Computed values

| formula | space group | system | method | remark | result | lab value |
|---|---|---|---|---|---|---|
| AgNS₂ | Imm2 | - | optB88-vdW | - | atomic volume 18.5 A^3/atom | - |
| MoSeTe | P6̄m2 | (0001) biaxial strain, ε = -1.5% | rVV10 | - | atomic volume 23.3 A^3/atom | - |
| Ca2TiSnO6 | P4/mmm | - | LDA | - | ΔEf -2.95 eV atom⁻¹ | - |
| BaO₆SnZr₂ | P4/mmm | - | PBE | - | atomic volume 14.9 A^3/atom | - |
| GeNi₃PtSi₃ | Pm | uniaxially strained by +1% along [100] | PBEsol | - | cell length a 5.285 Å; b lattice parameter 3.430 Å; c-axis lattice parameter 5.724 Å; D_calc 8.452 g/cm3; average nearest-neighbor distance ⟨dNN⟩ 2.321 Å; d_min(Ni–first shell) 2.240 Å | - |
| magnesium metaniobate | Cmmm | - | PBEsol | - | ΔEf -2.79 eV atom⁻¹ | MgNb2O6 (Pbcn): formation enthalpy = -2576 kJ/mol (powder, DSC heat of reaction of MgO with Nb2O5) |
| Fe2CoPd | P4/mmm | - | PBEsol | - | average vF 3.367 10⁵ m/s; DOS spin polarization near EF -59.16 %; maximum spin magnetic moment on a single atom 2.827 Bohr magnetons | - |
| Ag₂LaLi | P4/mmm | uniaxially strained by -1.6% along [110] | PBE | - | density of states within about 0.2 eV of the Fermi energy 0.692 states/eV per atom; average vF 5.025 10⁵ m/s; strain energy per atom 0.473 meV atom⁻¹; longitudinal stress in uniaxial tension (+) or compression (−) -0.354 GPa | - |
| AsB₂Ga₂N₃ | Pmm2 | - | rev-vdW-DF2 | - | atomic volume 14.1 A^3/atom | - |
| cubic platinum dibismuthide | - | - | PBEsol | - | VRH Poisson's ratio 0.357; aggregate compressional wave velocity VP 3.189 km/s; polycrystalline transverse sound velocity 1.505 km/s; Debye characteristic temperature from elastic data 171.8 K | Debye temperature = 199 K (cubic beta phase, single crystal, calorimetric, relaxation calorimetry) |
| Se₅WZr | I4mm | - | PET-OMat-S (machine-learned potential) | - | lowest optical-branch frequency at the BZ center (negative for an imaginary mode) -50.52 cm-1 | - |
| zirconium nitride fluoride | F4̄3m | - | r²SCAN | - | theoretical energy gap 3.65 eV | - |
| Co₄Mn₃Ni | Amm2 | - | MEAM (force field) | without LO-TO splitting | maximum zone-center phonon frequency (no LO-TO splitting) 275 cm-1 | - |
| TaNb | P4/nmm | -3% biaxial strain in the (001) plane | PBEsol | - | theoretical energy gap 0.00 eV | - |
| Hf₂N₆Ti₃Zr | Cm | - | rev-vdW-DF2 | - | theoretical energy gap 0.00 eV | - |
| AgLuS₂ | I4₁/amd | (100) biaxial strain, ε = +0.8% | PBEsol | - | c-axis lattice parameter 11.60 Å; D_calc 7.076 g/cm3; average nearest-neighbor distance ⟨dNN⟩ 2.644 Å; d_min(Lu–first shell) 2.643 Å; maximum first-shell bond length around lutetium 2.678 Å; lattice strain Δd/d0 of the (100) planes -0.589 % | - |
| MgReTaZn | F4̄3m | - | PBEsol | - | atomic volume 15.7 A^3/atom | - |
| InCu3O2 | P2 | +2.4% uniaxial strain along [100], other dimensions held | PBE | - | average nearest-neighbor distance ⟨dNN⟩ 1.951 Å; d_min(In–first shell) 2.433 Å; maximum first-shell bond length around indium 2.643 Å | - |
| BiLiOS | P4/nmm | - | vdW-DF-cx | - | atomic volume 16.7 A^3/atom | - |
| lanthanum sesquioxide | P4̄m2 | - | PBEsol | - | bulk modulus 98 GPa | La2O3 (A-type hexagonal, P-3m1): bulk modulus = 113 GPa |
| BrClTl₂ | P4/mmm | - | PBE | without LO-TO splitting | maximum zone-center phonon frequency (no LO-TO splitting) 126 cm-1 | - |
| yttrium orthoniobate | Cmmm | - | PBE | - | lowest optical-branch frequency at the BZ center (negative for an imaginary mode) -213.0 cm-1 | - |
| C₅Ge₃W₂ | I4̄m2 | - | SCAN | - | density of states within about 0.2 eV of the Fermi energy 0.333 states/eV per atom | - |
| B1 indium mononitride | - | (001) biaxial strain, ε = +0.75% | SevenNet-0 (machine-learned potential) | - | atomic volume 13.2 A^3/atom | unstrained InN (P63mc): volume = 15.39 Å³/atom (diffraction) |